PET-MAD-S 1.6+D3(BJ) (machine-learned potential) run on BeZn2Te3 in P3m1, at 1 GPa finished: average volume per atom = 25.6 Å^3/atom
DFT-PBEsol run on Pd2Ge in I4/mmm finished: average volume per atom = 16.1 Å^3/atom
DFT (r2SCAN) run on barium tin telluride (BaSnTe2) in R-3m finished: average volume per atom = 38.3 Å^3/atom
DFT (r2SCAN) run on tetragonal BaO2 in I4/mmm, -4.5% biaxial strain in the (110) plane finished: average volume per atom = 15.6 Å^3/atom; vs observed: unstrained BaO2 (I4/mmm): volume 16.33 Å³/atom (diffraction)
PBEsol+D3(BJ) run on MgCdZn2S4 in P-42m, +2% biaxial strain in the (001) plane finished: average volume per atom = 21.0 Å^3/atom
DFT-PBEsol run on hafnium tantalum oxide (Hf3TaO) in Pm-3m, +3% [110] uniaxial strain finished: average volume per atom = 17.3 Å^3/atom
hybrid DFT (HSE06) run on NbRh5 in Cmmm, -1.2% biaxial strain in the (001) plane finished: average volume per atom = 13.8 Å^3/atom
MS-PBEl run on Cd2Sn2S3Se in R3m finished: average volume per atom = 23.4 Å^3/atom